DFT results

Task: estimate the rev-vdW-DF2 result for rhombohedral PbLa2I2 (R-3m).
Answer: shear modulus (Hill average) 11.56 GPa, Young's modulus (Hill average) 29.34 GPa, elastic constant C11 48.45 GPa, elastic constant C12 14.64 GPa and elastic constant C13 12.03 GPa

Q: What does PET-MAD-S 1.6 (machine-learned potential) give for rhombohedral SnAu (R-3m)?
A: The shear modulus (Hill average) is 11.33 GPa, the Young's modulus (Hill average) is 32.15 GPa, the Poisson's ratio (Hill average) is 0.419, the longitudinal speed of sound in a polycrystal is 2.679 km/s, the transverse speed of sound in a polycrystal is 1.000 km/s and the elastic Debye temperature is 118.6 K.
As measured, SnAu (P63/mmc) has a Young's modulus of 87 GPa (nanoindentation). As measured, SnAu (δ, P63/mmc) has a Poisson's ratio of 0.3 (polycrystal, resonance).

Task: estimate the PET-OMat-S (machine-learned potential) result for tetragonal Mo4Ta3 (I4/mmm).
Answer: shear modulus (Hill average) 76.38 GPa, Young's modulus (Hill average) 206.1 GPa, elastic constant C11 373.5 GPa, elastic constant C12 156.9 GPa, elastic constant C13 156.0 GPa and elastic constant C33 368.3 GPa

Q: What does MACE-MPA-0 (machine-learned potential) give for tetragonal CuNi2Mo (I4/mmm)?
A: The shear modulus (Hill average) is 94.19 GPa, the Young's modulus (Hill average) is 248.2 GPa, the elastic constant C11 is 303.5 GPa, the elastic constant C12 is 174.6 GPa, the elastic constant C13 is 193.8 GPa and the elastic constant C33 is 309.9 GPa.

Task: estimate the PET-MAD-S 1.6 (machine-learned potential) result for rhombohedral ZnPd3Mg4 (R-3m).
Answer: shear modulus (Hill average) 28.10 GPa, Young's modulus (Hill average) 75.61 GPa, elastic constant C11 143.4 GPa, elastic constant C12 61.02 GPa, elastic constant C13 40.77 GPa and elastic constant C33 161.5 GPa

Q: What does PET-OMat-S (machine-learned potential) give for tetragonal BiZrSc (P4/nmm)?
A: The shear modulus (Hill average) is 13.76 GPa, the Young's modulus (Hill average) is 38.73 GPa, the elastic constant C11 is 70.83 GPa, the elastic constant C12 is 68.28 GPa, the elastic constant C13 is 55.45 GPa and the elastic constant C33 is 143.8 GPa.

Task: estimate the MACE-MPA-0 (machine-learned potential) result for cubic Te (Pm-3m).
Answer: shear modulus (Hill average) 10.09 GPa, Young's modulus (Hill average) 28.02 GPa, elastic constant C11 74.01 GPa, elastic constant C12 25.84 GPa, elastic constant C44 5.12 GPa and Poisson's ratio (Hill average) 0.389
When Te (A8, P3121) is measured, the shear modulus is 16.7 GPa. When Te (hexagonal, P3121) is measured, the Poisson's ratio is 0.33. When Te (trigonal, P3121) is measured, the Young's modulus is 43 GPa.

Task: estimate the PET-OMat-S (machine-learned potential) result for hexagonal IrRu9 (P-6m2).
Answer: shear modulus (Hill average) 174.5 GPa, Young's modulus (Hill average) 438.6 GPa, elastic constant C11 544.3 GPa, elastic constant C12 177.9 GPa, elastic constant C13 163.4 GPa and elastic constant C33 609.0 GPa

Q: What does r2SCAN+D3(BJ) give for triclinic C4Br4S3 (P-1) (at the lattice parameters of C4Cl4S3)?
A: The shear modulus (Hill average) is 9.06 GPa, the Young's modulus (Hill average) is 23.93 GPa and the Poisson's ratio (Hill average) is 0.321.

Q: What does MACE-MPA-0 (machine-learned potential) give for rhombohedral InIr3B (R-3m)?
A: The shear modulus (Hill average) is 75.13 GPa, the Young's modulus (Hill average) is 198.8 GPa, the elastic constant C11 is 350.7 GPa, the elastic constant C12 is 169.7 GPa, the elastic constant C13 is 94.83 GPa and the elastic constant C33 is 288.1 GPa.

Task: estimate the PET-OMat-S (machine-learned potential) result for monoclinic SnHgAg2S2Se2 (Cm).
Answer: shear modulus (Hill average) 14.52 GPa, Young's modulus (Hill average) 39.38 GPa, highest zone-centre vibration of the computed cell 299.2 cm⁻¹, energy relative to the Fmm2 order -0.562 meV/atom, Poisson's ratio (Hill average) 0.356 and longitudinal speed of sound in a polycrystal 3.350 km/s

Task: estimate the MACE-MPA-0 (machine-learned potential) result for orthorhombic AlNi2Ba2 (Immm).
Answer: shear modulus (Hill average) 11.66 GPa, Young's modulus (Hill average) 30.39 GPa, Poisson's ratio (Hill average) 0.304, longitudinal speed of sound in a polycrystal 2.835 km/s, transverse speed of sound in a polycrystal 1.506 km/s and elastic Debye temperature 166.8 K